{"compound": "half-Heusler ZrCoBi", "method": "r²SCAN", "length of lattice vector a [Å]": 6.184, "ρ_calc [g/cm^3]": 10.09, "mean NN distance [Å]": 2.678, "mean separation ⟨d⟩ between bismuth and its 4 closest neighbors [Å]": 2.678, "experimental value": "a = 6.174 Å (polycrystal, X-ray diffraction)"}
{"compound": "AcScF6", "space_group": "R-3m", "system": "at 8 GPa", "method": "r²SCAN", "length of lattice vector a [Å]": 7.061, "lattice constant c [Å]": 7.117, "ρ_calc [g/cm^3]": 6.257, "mean NN distance [Å]": 2.050, "avg. NN distance at the Sc site (6 neighbors) [Å]": 1.976}
{"compound": "YSH", "space_group": "P63/mmc", "system": "+2% biaxial strain in the (11-20) plane", "method": "HSE", "length of lattice vector a [Å]": 3.800, "lattice constant c [Å]": 7.538, "ρ_calc [g/cm^3]": 4.360, "mean NN distance [Å]": 2.399, "smallest first-neighbour distance of yttrium [Å]": 2.167, "largest Y–ligand distance in the first coordination shell [Å]": 2.202}
{"compound": "V4AuAlC2", "space_group": "P-6m2", "method": "r²SCAN", "length of lattice vector a [Å]": 2.916, "lattice constant c [Å]": 13.16, "ρ_calc [g/cm^3]": 7.741, "mean NN distance [Å]": 2.194}
{"compound": "Au3Al", "space_group": "R-3m", "method": "r²SCAN", "length of lattice vector a [Å]": 3.075, "lattice constant c [Å]": 25.30, "ρ_calc [g/cm^3]": 14.86, "mean NN distance [Å]": 2.682}
{"compound": "NiAg5", "space_group": "Cmmm", "system": "+0.75% biaxial strain in the (001) plane", "method": "r²SCAN", "length of lattice vector a [Å]": 4.085, "lattice parameter b [Å]": 12.03, "lattice constant c [Å]": 3.946, "ρ_calc [g/cm^3]": 10.25, "mean NN distance [Å]": 2.769, "smallest first-neighbour distance of silver [Å]": 2.759}
{"compound": "Ni4CuAl3", "space_group": "P4/mmm", "method": "r²SCAN", "length of lattice vector a [Å]": 2.845, "lattice constant c [Å]": 11.37, "ρ_calc [g/cm^3]": 6.844, "mean NN distance [Å]": 2.454}
{"compound": "CdMgS2", "space_group": "Pmn21", "method": "r²SCAN", "length of lattice vector a [Å]": 4.080, "lattice parameter b [Å]": 8.154, "lattice constant c [Å]": 5.764, "ρ_calc [g/cm^3]": 3.478, "mean NN distance [Å]": 2.471, "smallest first-neighbour distance of sulfur [Å]": 2.445}
{"compound": "InAlSb2", "space_group": "P-4m2", "method": "HSE", "length of lattice vector a [Å]": 4.493, "lattice constant c [Å]": 12.71, "ρ_calc [g/cm^3]": 4.987, "mean NN distance [Å]": 2.735, "smallest first-neighbour distance of aluminum [Å]": 2.691, "largest Al–ligand distance in the first coordination shell [Å]": 2.701}
{"compound": "PbSi3C3Sn", "space_group": "Pm", "method": "r²SCAN", "length of lattice vector a [Å]": 6.172, "lattice parameter b [Å]": 3.222, "lattice constant c [Å]": 6.440, "ρ_calc [g/cm^3]": 5.785, "mean NN distance [Å]": 1.989, "cell angle beta (conventional cell) [°]": 90.62}
{"compound": "magnesium boron nitride", "space_group": "P63/mmc", "system": "-1.5% biaxial strain in the (0001) plane", "method": "HSE", "length of lattice vector a [Å]": 3.480, "lattice constant c [Å]": 16.13, "ρ_calc [g/cm^3]": 2.468, "mean NN distance [Å]": 1.731, "smallest first-neighbour distance of nitrogen [Å]": 1.335, "largest N–ligand distance in the first coordination shell [Å]": 2.048, "experimental value": "Mg3BN3 (hexagonal, Mg3BN3(I), low-pressure phase, P63/mmc): density 2.4 g/cm³ (calculated from lattice parameters); unstrained Mg3BN3 (P63/mmc): a = 3.545, c = 16.035 Å (diffraction)"}
{"compound": "YScC", "space_group": "P2/m", "system": "+2.4% uniaxial strain along [010]", "method": "r²SCAN", "length of lattice vector a [Å]": 5.945, "lattice parameter b [Å]": 3.575, "lattice constant c [Å]": 6.075, "ρ_calc [g/cm^3]": 3.899, "mean NN distance [Å]": 2.347, "smallest first-neighbour distance of scandium [Å]": 2.269}
{"compound": "Sc2GaN3", "space_group": "I4/mmm", "system": "at 3 GPa", "method": "HSE", "length of lattice vector a [Å]": 3.125, "lattice constant c [Å]": 13.11, "ρ_calc [g/cm^3]": 5.233, "mean NN distance [Å]": 2.136, "smallest first-neighbour distance of nitrogen [Å]": 2.134, "largest N–ligand distance in the first coordination shell [Å]": 2.282}
{"compound": "Co5Si", "space_group": "Amm2", "method": "r²SCAN", "length of lattice vector a [Å]": 4.055, "lattice parameter b [Å]": 7.408, "lattice constant c [Å]": 4.276, "ρ_calc [g/cm^3]": 8.345, "mean NN distance [Å]": 2.444, "mean separation ⟨d⟩ between silicon and its 12 closest neighbors [Å]": 2.466}
{"compound": "NiCo2Al3", "space_group": "P4/mmm", "method": "GGA-PBEsol", "length of lattice vector a [Å]": 2.821, "lattice constant c [Å]": 8.609, "ρ_calc [g/cm^3]": 6.242, "mean NN distance [Å]": 2.451}
{"compound": "Al3BP3Sb", "space_group": "P3m1", "method": "r²SCAN", "length of lattice vector a [Å]": 3.811, "lattice constant c [Å]": 12.87, "ρ_calc [g/cm^3]": 3.143, "mean NN distance [Å]": 2.323}
{"compound": "Ga2TeS", "space_group": "R3m", "system": "at 2 GPa", "method": "r2SCAN+D3(BJ)", "length of lattice vector a [Å]": 3.807, "lattice constant c [Å]": 23.36, "ρ_calc [g/cm^3]": 5.084, "mean NN distance [Å]": 2.442, "smallest first-neighbour distance of sulfur [Å]": 2.396, "largest S–ligand distance in the first coordination shell [Å]": 2.396}
{"compound": "Ag2Ga2STe3", "space_group": "C2", "system": "at 3 GPa", "method": "HSE", "length of lattice vector a [Å]": 12.80, "lattice parameter b [Å]": 6.208, "lattice constant c [Å]": 6.044, "ρ_calc [g/cm^3]": 5.958, "mean NN distance [Å]": 2.459, "smallest first-neighbour distance of gallium [Å]": 2.298}
{"compound": "silicon tetrafluoride", "space_group": "I-43m", "system": "at 4 GPa", "method": "r2SCAN+D3(BJ)", "length of lattice vector a [Å]": 4.972, "ρ_calc [g/cm^3]": 2.812, "mean NN distance [Å]": 1.557, "smallest first-neighbour distance of silicon [Å]": 1.557, "largest Si–ligand distance in the first coordination shell [Å]": 1.557, "experimental value": "SiF4 (cubic, I-43m) at ambient pressure: a = 5.42 Å, density 2.12 g/cm³"}
{"compound": "Ti5Pt3", "space_group": "P-4m2", "method": "r²SCAN", "length of lattice vector a [Å]": 4.961, "lattice constant c [Å]": 5.064, "ρ_calc [g/cm^3]": 10.99, "mean NN distance [Å]": 2.537}
{"compound": "Ca2CdWO6", "space_group": "I4/m", "system": "at 6 GPa", "method": "r²SCAN", "length of lattice vector a [Å]": 5.535, "lattice constant c [Å]": 8.085, "ρ_calc [g/cm^3]": 6.335, "mean NN distance [Å]": 2.027, "avg. NN distance at the Ca site (12 neighbors) [Å]": 2.828}
{"compound": "In3GaTeS3", "space_group": "Pm", "method": "r²SCAN", "length of lattice vector a [Å]": 4.898, "lattice parameter b [Å]": 4.003, "lattice constant c [Å]": 10.68, "ρ_calc [g/cm^3]": 5.058, "mean NN distance [Å]": 2.514, "cell angle beta (conventional cell) [°]": 90.80}
{"compound": "GaBNAs", "space_group": "P-6m2", "system": "+1% biaxial strain in the (0001) plane", "method": "r2SCAN+D3(BJ)", "length of lattice vector a [Å]": 3.308, "lattice constant c [Å]": 6.906, "ρ_calc [g/cm^3]": 4.299, "mean NN distance [Å]": 1.910, "smallest first-neighbour distance of boron [Å]": 1.910, "largest B–ligand distance in the first coordination shell [Å]": 1.910}
{"compound": "rhombohedral tungsten disulfide", "method": "r2SCAN+rVV10", "length of lattice vector a [Å]": 3.172, "lattice constant c [Å]": 18.71, "ρ_calc [g/cm^3]": 7.576, "mean NN distance [Å]": 2.407, "experimental value": "a = 3.16, c = 18.45 Å (3R), density 7.73 g/cm³ (3R)"}
{"compound": "YSc5WO12", "space_group": "P1", "system": "-2% biaxial strain in the (001) plane", "method": "r²SCAN", "length of lattice vector a [Å]": 5.938, "lattice parameter b [Å]": 6.031, "lattice constant c [Å]": 6.325, "ρ_calc [g/cm^3]": 5.261, "mean NN distance [Å]": 1.993, "smallest first-neighbour distance of oxygen [Å]": 1.892}
{"compound": "LaNiRuGe2", "space_group": "I-4m2", "method": "r²SCAN", "length of lattice vector a [Å]": 4.101, "lattice constant c [Å]": 10.76, "ρ_calc [g/cm^3]": 8.149, "mean NN distance [Å]": 2.577}
{"compound": "silicon", "space_group": "P21/m", "system": "at 8 GPa", "method": "r²SCAN", "length of lattice vector a [Å]": 6.001, "lattice parameter b [Å]": 3.749, "lattice constant c [Å]": 8.840, "ρ_calc [g/cm^3]": 2.435, "mean NN distance [Å]": 2.282, "smallest first-neighbour distance of silicon [Å]": 2.239, "experimental value": "Si (Fd-3m) at ambient pressure: density 2.3 g/cm³ (bulk)"}
{"compound": "Cu2MoBr6", "space_group": "R-3", "system": "-1.2% biaxial strain in the (0001) plane", "method": "r2SCAN+D3(BJ)", "length of lattice vector a [Å]": 6.488, "lattice constant c [Å]": 18.63, "ρ_calc [g/cm^3]": 5.152, "mean NN distance [Å]": 2.358, "smallest first-neighbour distance of molybdenum [Å]": 2.563, "largest Mo–ligand distance in the first coordination shell [Å]": 2.563}
{"compound": "zinc silicate phase III", "method": "r²SCAN", "length of lattice vector a [Å]": 10.28, "lattice parameter b [Å]": 6.657, "lattice constant c [Å]": 5.064, "ρ_calc [g/cm^3]": 4.272, "mean NN distance [Å]": 1.723, "smallest first-neighbour distance of oxygen [Å]": 1.628, "experimental value": "a = 10.29, b = 6.671, c = 5.069 Å (synchrotron powder XRD, on the paper's own axes); Zn2SiO4 (willemite, R-3): density 4 g/cm³"}
{"compound": "D019 Ti3In", "space_group": "P63/mmc", "method": "r²SCAN", "length of lattice vector a [Å]": 5.900, "lattice constant c [Å]": 4.771, "ρ_calc [g/cm^3]": 5.967, "mean NN distance [Å]": 2.928, "mean separation ⟨d⟩ between indium and its 12 closest neighbors [Å]": 2.944, "experimental value": "a = 5.85 Å (Ni3Sn type)"}
{"compound": "HfTiCu", "space_group": "P4/nmm", "method": "r²SCAN", "length of lattice vector a [Å]": 3.068, "lattice constant c [Å]": 10.72, "ρ_calc [g/cm^3]": 9.536, "mean NN distance [Å]": 2.722}
{"compound": "GeSi2", "space_group": "P3m1", "method": "r²SCAN", "length of lattice vector a [Å]": 3.900, "lattice constant c [Å]": 19.07, "ρ_calc [g/cm^3]": 3.405, "mean NN distance [Å]": 2.375}